DFT results

| compound | symmetry | system | experiment | theory | remark | result |
|---|---|---|---|---|---|---|
| Na2AgAl3O6 | C2/m | - | - | DFT-PBE | - | mh* (harmonic average over directions) 1.078 m_0; highest Γ-point phonon frequency of the simulation cell 610.3 cm-1 |
| Pd | Fm-3m | Pt substituting for Pd, 1 in 27 | - | DFT-PBEsol | doubtful: it includes the strain energy of another functional's geometry | ΔE_sub -0.1 eV |
| alpha-NiS | P63/mmc | - | - | DFT-PBE | - | electronic DOS in a window of about ±0.2 eV centered on the Fermi energy 0.665 states/eV per atom; Fermi velocity averaged over the Fermi surface 3.321 10⁵ m/s |
| hafnium | - | (10-10) film, about 11 Å thick, with W for the outermost Hf | - | DFT-r2SCAN | - | vacuum work function 4.7 eV |
| BiSbI6 | - | sheet | - | DFT-PBE | doubtful: the cell and its end members may not have kept one structure | ΔE_mix vs. isostructural 2D BiI3 and 2D SbI3 0.394 meV/atom |
| SiGe3 | P-4m2 | - | - | DFT-PBEsol | - | theoretical maximum bandgap in the neighbourhood of the Fermi energy 0.209 eV; theoretical ε(lowest unoccupied) − ε(highest occupied) 0.209 eV |
| Al3InSb3As | R3m | - | - | DFT-PBE | - | mh* (harmonic average over directions) 0.133 m_0; G_Hill 27.81 GPa; E_Hill 70.23 GPa; highest Γ-point phonon frequency of the simulation cell 321.9 cm-1; energy of mixing ΔE_mix (reference states: Al3InSb4 and Al3InAs4, both in space group P-43m) 21.25 meV/atom |
| NbSTe | - | sheet | - | DFT-PBE | - | electronic DOS in a window of about ±0.4 eV centered on the Fermi energy 0.620 states/eV per atom |
| Li2RhPtGa4 | R-3m | - | - | PET-MAD-S 1.6 (machine-learned potential) | - | volume per atom 14 Å³ per atom |
| HfNbCN | P-6m2 | neutral N monovacancy, 32-atom cell, from the pure elements | - | MACE-MPA-0 (machine-learned potential) | - | energy of formation 2.2 eV |
| (110) W2CoNi surface | Pmmm | 6.5 Å film | - | PET-OMat-S (machine-learned potential) | - | surface formation energy 2.5 J/m² |
| trinickel silicide | Pm-3m | Ga substituting for Si, 1 in 8 | - | DFT-PBE | doubtful | electronic DOS in a window of about ±0.4 eV centered on the Fermi energy 0.583 states/eV per atom |
| TaNbO5 | Cm | - | - | DFT-PBEsol | doubtful: it relaxed to a cell whose proportions differ from the given one's by over 8% | volume per atom 17 Å³ per atom |
| (010) CoNiB2 surface | Pmc21 | 3.9 Å film | - | DFT-PBE | - | vacuum work function 5.2 eV |
| (110) Nb4CrN5 surface | I4/mmm | 8.6 Å film | - | SevenNet-0 (machine-learned potential) | not the ground state | surface formation energy 1.0 J/m² |
| (100) NiFe surface | C2/m | 8.2 Å film | - | DFT-PBE | - | electronic DOS in a window of about ±0.2 eV centered on the Fermi energy 1.087 states/eV per atom; degree of spin polarisation around EF -70.42 %; largest single-site spin moment (m_max) 2.833 Bohr magnetons |
| D019 Fe3Ga | - | - | Fe3Ga (Pm-3m): volume = 12.45 Å³/atom (diffraction) | PET-OMat-S (machine-learned potential) | - | volume per atom 12 Å³ per atom |
| ScIn4AlN6 | Cm | neutral Al-on-In antisite (site 3 of 4), 36-atom cell, from the pure elements | - | DFT-PBE | - | energy of formation -2.5 eV |
| MoSeTe | P-6m2 | - | - | DFT-HSE06 | - | theoretical maximum bandgap in the neighbourhood of the Fermi energy 0.754 eV; theoretical ε(lowest unoccupied) − ε(highest occupied) 0.754 eV |
| wolframite-type MnMoO4 | P2/c | In substituting for Mn, 1 in 4 | - | vdW-DF-C09 | not the ground state; doubtful: it includes the strain energy of another functional's geometry | ΔE_sub 0.7 eV |
| In2GaAlO6 | P-6m2 | neutral O vacancy (next to 1 Ga and 3 In), 30-atom cell, from the pure elements | - | SevenNet-0 (machine-learned potential) | - | energy of formation 4.4 eV |
| TiC | P63/mmc | (10-10) surface, 12.4 Å film | TiC (Fm-3m): mean surface energy = 1.19 J/m² (face) | DFT (LDA) | doubtful: it includes the strain energy of another functional's geometry | surface formation energy 2.1 J/m² |
| (110) RbNaClI surface | P4mm | 12.9 Å film | - | DFT-PBE | - | surface formation energy 0.1 J/m² |
| La4S3Te3 | Cm | I substituting for Te (site 3 of 3), 1 in 9 | - | PBE+D3(BJ) | - | lattice parameter a 7.615 Å; b 4.400 Å; average nearest-neighbor distance at the 3-coordinate dopant site 3.218 Å; change in average atomic volume -0.601 % |